[r²SCAN+rVV10] Ge2SiC in P-4m2, no. 115, under biaxial strain of -1.5% in the (001) plane: calculated VBM–CBM gap = 0.00 eV
[GW (G₀W₀@PBEsol)] BN in Fmm2, +1% biaxial strain in the (010) plane, other dimensions held: calculated minimum direct energy gap = 6.142 eV [measured: BN (hexagonal (layered), P63/mmc): smallest direct gap 6.42 eV (film, 300 K, photocurrent excitation spectroscopy)]
[PET-OMAD-S (machine-learned potential)] La2AsP in P4/mmm, no. 123: aggregate shear-wave velocity VS = 1.687 km s⁻¹, elastic Debye temperature θD = 187.2 K
[LDA] Ca3Ga3SnGe2H3 in R3, no. 146 (remark: doubtful: the gap is so narrow that the bands may be inverted): directional harmonic mean hole mass ⟨1/mh*⟩⁻¹ = 0.171 mₑ
[PBEsol] NbTiN2 in P-6m2, no. 187: C13 = 157.7 GPa, C33 = 653.9 GPa, C44 = 125.4 GPa, polarization-averaged intraband plasma energy = 4.368 eV, ħω_p,ab = 3.533 eV, c-axis unscreened plasma energy = 5.681 eV [measured: Ti0.5Nb0.5N (alloy, Fm-3m): plasma energy 8.67 eV (film, ellipsometry), plasma energy 8.57 eV (film, ellipsometry)]
[LDA] D022 NbAl3: atomic volume = 15.3 Å³ per atom
[PBEsol] HfNbGe2 in P4/mmm, no. 123: ρ = 9.396 g/cm³, ⟨dNN⟩ = 2.639 Å, unit cell dimension a = 3.735 Å, lattice parameter c = 5.278 Å, mean distance between the germanium site and the 6 closest atoms = 2.640 Å
[r2SCAN] perovskite KMgF3: average electron effective mass = 0.52 mₑ